With PBEsol, we obtain for hexagonal Laves phase Os2Y a magnetic moment per atom of 0.00 μB/atom. With PBE0, we obtain for C15 LaPt2 (Fd-3m) a magnetic moment per atom of 0.00 μB/atom. Calculations on spinel CdCr2O4 (Fd-3m, cubic) with MS2 (remark: in its own antiferromagnetic order) yield a magnetic moment per atom of 0.00 μB/atom. With revPBE+D3, we obtain for Br3CsMn (P6_3/mmc, hexagonal) (remark: D3 may have made this false; in its own antiferromagnetic order) a magnetic moment per atom of 0.00 μB/atom. With r²SCAN0, we obtain for La4FeSb2S10 (Pbcm) (remark: in its own antiferromagnetic order) a magnetic moment per atom of 0.00 μB/atom. Calculations on green phase BaCuO5Y2 with r²SCANh (remark: in its own antiferromagnetic order) yield a magnetic moment per atom of 0.00 μB/atom. With rev-vdW-DF2, we obtain for orthorhombic O3TiY a magnetic moment per atom of 0.20 μB/atom. When it is measured, the saturation moment per atom is 0.16 μB (orthorhombic GdFeO3-type perovskite, single crystal, magnetometry). Calculations on B4Cr3 (Immm, orthorhombic) with BLYP yield a magnetic moment per atom of 0.00 μB/atom. Calculations on Fe3Y (R-3m, rhombohedral) with PBE yield a magnetic moment per atom of 1.34 μB/atom. In the lab, it shows a net moment of 1.22 μB/atom (at a low temperature). Calculations on HfInPd2 (Fm-3m, cubic) with HSE06 yield a magnetic moment per atom of 0.00 μB/atom. Calculations on GaZr2 (I4/mcm, tetragonal) with r²SCAN0 yield a magnetic moment per atom of 0.00 μB/atom. Calculations on delta-NTi with optB88-vdW yield a magnetic moment per atom of 0.00 μB/atom. With HSEsol, we obtain for tetrahedrite Cu12S13Sb4 a magnetic moment per atom of 0.07 μB/atom. With PBEsol, we obtain for C15 NbCo2 (Fd-3m) a magnetic moment per atom of 0.00 μB/atom. Calculations on B3Ca4GdO10 (Cm, monoclinic) with HSEsol (remark: in its own antiferromagnetic order) yield a magnetic moment per atom of 0.00 μB/atom. Calculations on NaCl-type CeS with revPBE (remark: in its own antiferromagnetic order) yield a magnetic moment per atom of 0.00 μB/atom. With r²SCAN0, we obtain for ClOV (Pmmn, orthorhombic) (remark: in its own antiferromagnetic order) a magnetic moment per atom of 0.00 μB/atom. With AM05, we obtain for Magnéli phase O9V5 a magnetic moment per atom of 0.50 μB/atom. With vdW-DF2, we obtain for magnetite (Fe3O4) a magnetic moment per atom of 0.57 μB/atom. In the lab, Fe3O4 (Fd-3m) shows a saturation moment per atom of 0.6 μB (0 K). Calculations on filled skutterudite EuOs4Sb12 with r²SCAN+D4 yield a magnetic moment per atom of 0.34 μB/atom. Experiment gives EuOs4Sb12 (Im-3) a saturation moment per atom of 0.353 μB (filled skutterudite, single crystal, printed per Eu). Calculations on rutile MnF2 (P42/mnm) with vdW-DF3-opt2 (remark: in its own antiferromagnetic order) yield a magnetic moment per atom of 0.00 μB/atom. With PBE+U, we obtain for alpha-MnO4S (remark: in its own antiferromagnetic order) a magnetic moment per atom of 0.00 μB/atom. With vdW-DF3-opt2, we obtain for trirutile NiO6Ta2 (remark: in its own antiferromagnetic order) a magnetic moment per atom of 0.00 μB/atom. With revTPSS, we obtain for Cr23C6 (Fm-3m) a magnetic moment per atom of 0.00 μB/atom. With r²SCAN0, we obtain for Fe2P-type Pd2Si a magnetic moment per atom of 0.00 μB/atom. With revPBE, we obtain for CeB4 (P4/mbm) a magnetic moment per atom of 0.00 μB/atom. With rVV10, we obtain for Mn2Al3Si3O11(OH)3 (P21/m) (remark: in its own antiferromagnetic order) a magnetic moment per atom of 0.00 μB/atom. With r²SCAN+rVV10, we obtain for C15 TaCo2 (Fd-3m) a magnetic moment per atom of 1.03 μB/atom. Calculations on GdRh (Pm-3m, cubic) with HSE06 yield a magnetic moment per atom of 3.44 μB/atom. In experiments on GdRh (phase not stated), the saturation moment per atom is 3.3 μB (4.2 K). Calculations on C15 LuRh2 (Fd-3m) with LDA yield a magnetic moment per atom of 0.00 μB/atom. Calculations on B4Mn3 (Immm, orthorhombic) with rev-vdW-DF2 yield a magnetic moment per atom of 0.29 μB/atom. With rVV10, we obtain for calcite-type BO3V a magnetic moment per atom of 0.40 μB/atom. Experimentally, BO3V (R-3c) has a net moment of 0.362 μB/atom (from static magnetisation).